Simulation summary

trigonal W3NbS5Se3 (space group P3m1, #156) by DFT-r2SCAN → computed band gap 0.00 eV
tetragonal HfTiN2 (space group P4/mmm, #123) by revPBE (remark: without LO-TO splitting) → highest zone-center phonon frequency 529 cm-1
tetragonal NiSi (space group P4/mmm, #123) by DFT-PBEsol → volume 11.0 Å³/atom; vs experiment: NiSi (Pnma): volume = 12.10 Å³/atom (diffraction)
orthorhombic Fe2PtNi (space group Pmmm, #47), biaxial ε∥ = -1.6%, (010) plane by LAK → net magnetic moment 1.74 μB/atom
2H-WTe2 (space group P63/mmc, #194) by HSE06@PBE → computed smallest direct gap 1.364 eV
monoclinic Cd10SSe8Te (space group Cm, #8) by DFT-PBEsol (remark: doubtful: the gap is so narrow that the bands may be inverted) → hole mass (harmonic mean over directions) 0.141 m_e
cubic CaZrO3 (space group Pm-3m), at 3 GPa by DFT-PBEsol → mean electron effective mass 0.50 m_e
hexagonal ReB2 (space group P63/mmc), +1% uniaxial strain along [1-100] by DFT-PBEsol → lowest optical phonon at the zone centre (negative if imaginary) 150.3 cm⁻¹
tetragonal SrNb2O6 (space group P4/mmm, #123), biaxial ε∥ = +0.75%, (001) plane by DFT-PBEsol → lowest optical phonon at the zone centre (negative if imaginary) -157.6 cm⁻¹, mean electronic relative permittivity 6.137, long-wavelength refractive index (mean over directions) 2.477, birefringence (extraordinary less ordinary index) -0.024
ilmenite MgTiO3 by DFT-PBE (remark: without LO-TO splitting) → highest zone-center phonon frequency 689 cm-1; vs experiment: highest zone-centre phonon = 714 cm⁻¹ (powder, 293 K, Raman spectroscopy)
rhombohedral RuFe3Sn4 (space group R3, #146) by PET-OMat-S (machine-learned potential) → volume 17.2 Å³/atom
trigonal In3GaSe2S2 (space group P3m1, #156) by DFT (LDA) (remark: doubtful: it includes the strain energy of another functional's geometry) → formation energy -0.53 eV/atom
trigonal CrMoN2 (space group P-3m1, #164), ordered P-3m1 structure with 62% unlike-atom pairs by WC (remark: doubtful: it includes the strain energy of another functional's geometry) → formation energy -0.59 eV/atom
orthorhombic K2TaNbO6 (space group Pmm2, #25) by DFT-PBE → computed band gap 1.81 eV; vs experiment: KTa0.5Nb0.5O3 (alloy): band gap = 3.6 eV
4H-SiC by Tersoff (force field) → volume 10.4 Å³/atom; vs experiment: SiC (R3m): volume = 10.35 Å³/atom (diffraction)
InGe2BiSe5 (space group P3m1) by rev-vdW-DF2 → volume 25.5 Å³/atom
orthorhombic TaRuIrCo (space group Pmmm, #47), uniaxial strain ∥ [010]: +3.6% by DFT-PBE → density of states within about 0.2 eV of the Fermi level 0.897 states/eV per atom, mean Fermi velocity 3.712 10⁵ m/s, energy relative to the unstrained cell 15.52 meV/atom, uniaxial stress, positive in tension 9.706 GPa
rhombohedral HfSnO4 (space group R-3m, #166), under 20 GPa pressure by DFT-PBEsol → volume 10.0 Å³/atom
cubic BaTiO3 (space group Pm-3m, #221), biaxial ε∥ = -1.6%, (001) plane by GW (G₀W₀@PBEsol) → computed band gap 3.19 eV; vs experiment: unstrained BaTiO3 (Pm-3m): band gap = 3.41 eV (thermal gap from high-temperature equilibrium conductivity (above 600 C), conductivity minimum vs PO2)
hexagonal La2O3 (space group P-3m1, #164), biaxial ε∥ = +1.5%, (10-10) plane by PET-OMat-S (machine-learned potential) → volume 16.8 Å³/atom; vs experiment: unstrained La2O3 (Ia-3): volume = 18.62 Å³/atom (diffraction)
hexagonal AlBNSb (space group P-6m2, #187) by PET-MAD-S 1.6+D3(BJ) (machine-learned potential) (remark: without LO-TO splitting) → highest zone-center phonon frequency 949 cm-1
trigonal HfSiC2 (space group P3m1, #156) by rSCAN (remark: doubtful: it includes the strain energy of another functional's geometry) → formation energy -0.23 eV/atom
HfNb2CN2 (space group P3m1), +1.5% biaxial strain in the (0001) plane by DFT-PBE → density of states within about 0.2 eV of the Fermi level 0.390 states/eV per atom
WFe2Al (space group Fm-3m) by DFT-PBE (remark: not the ground state) → volume 12.5 Å³/atom
orthorhombic Hf4TiC5 (space group Immm, #71) by MACE-MPA-0 (machine-learned potential) → formation energy -0.97 eV/atom
orthorhombic NbSi (space group Cmmm, #65) by MACE-MPA-0 (machine-learned potential) → formation energy -0.32 eV/atom
orthorhombic Sr2ZrSnO6 (space group Pmna, #53) by DFT-PBE → formation energy -2.72 eV/atom
Cd2TiGeO6 (space group R3) by MACE-MPA-0 (machine-learned potential) → volume 12.1 Å³/atom
antifluorite Mg2Ge (space group Fm-3m), at 0.5 GPa by DFT-r2SCAN → volume 21.2 Å³/atom
monoclinic In2AlGaO6 (space group Cm, #8), biaxial ε∥ = -3%, (100) plane by DFT-PBEsol → longest distance from O to its first shell of neighbours 1.864 Å, strain normal to the (100) plane 3.315 %
TiV2MoN4 (space group P-3m1), P-3m1 order with 18% unlike pairs by DFT-PBEsol → volume 9.0 Å³/atom
trigonal Hf3Nb2Se8Te2 (space group P3m1, #156) by PBE+D3(BJ) → volume 23.5 Å³/atom